DFT results

Be4Mg3Se2Te5 (R3m, No. 160) by AM05 -> calculated smallest direct gap 1.664 eV
B2NP (P3m1, No. 156), (11-20) in-plane biaxial strain of +1.5% by HSE06 hybrid DFT -> calculated smallest direct gap 1.655 eV
SrAlGaB2O7 (R3, No. 146), +3% biaxial strain parallel to (0001), zero out-of-plane strain by HSE06 hybrid DFT -> calculated smallest direct gap 5.883 eV, elastic strain energy 18.46 meV per atom, average in-plane stress (σ_xx + σ_yy)/2 (tensile > 0) 6.524 GPa
WO3 (P21/c), +3.6% shear strain between [001] and [010] by HSE06 hybrid DFT -> calculated smallest direct gap 3.085 eV [experiment: unstrained WO3 (monoclinic, P21/c): band gap 2.8 eV]
Ti4ZrS5Se5 (P3m1, No. 156), in the unit cell of Hf4ZrS5Se5 by r2SCAN meta-GGA (remark: doubtful: the gap is so narrow that the bands may be crossed or inverted) -> calculated smallest direct gap 0.087 eV
stannite Cu2ZnSnSe4, uniaxial strain ∥ [110]: -2.4%, transverse dimensions constant by PBEsol+U (remark: doubtful: the gap is so narrow that the bands may be crossed or inverted) -> calculated smallest direct gap 0.055 eV [experiment: unstrained Cu2ZnSnSe4 (tetragonal (kesterite or stannite), I-4): band gap 0.95 eV (300 K, spectroscopic ellipsometry)]
KBa2SbO (P4/mmm) by r2SCAN meta-GGA -> calculated smallest direct gap 0.639 eV
InAlAsSb (P3m1, No. 156) by HSE06 hybrid DFT -> calculated smallest direct gap 0.621 eV
InTaO4 (Cmmm), +2% uniaxial strain along [100], other dimensions held by HSE06 hybrid DFT -> calculated smallest direct gap 3.944 eV
ZnS (P3m1), +1.6% biaxial strain in the (0001) plane by evGW@r²SCAN -> calculated smallest direct gap 3.799 eV [experiment: unstrained ZnS (β, F-43m): band gap 3.54 eV (300 K)]
alpha-BeO, +1.5% biaxial strain parallel to (11-20), zero out-of-plane strain by DFT (PBEsol) -> calculated smallest direct gap 7.273 eV [experiment: unstrained BeO (P63mc): band gap 10.6 eV]
SnSTe (F-43m) by HSE06 hybrid DFT (remark: doubtful) -> calculated smallest direct gap 0.483 eV
In4AlP4As (Imm2, No. 44), (010) in-plane biaxial strain of +1.5% by DFT-LDA -> calculated smallest direct gap 0.421 eV
half-Heusler TaFeSb, (111) in-plane biaxial strain of +2.4% by HSE06 hybrid DFT -> calculated smallest direct gap 2.366 eV
SrCa2NAs (P4/mmm, No. 123), in the unit cell of SrCa2NSb by mBEEF -> calculated smallest direct gap 0.832 eV
AlP (P42/mnm, No. 136) by DFT (PBEsol) -> calculated smallest direct gap 1.735 eV [experiment: AlP (F-43m): smallest direct gap 3.6 eV (298 K, at zone centre)]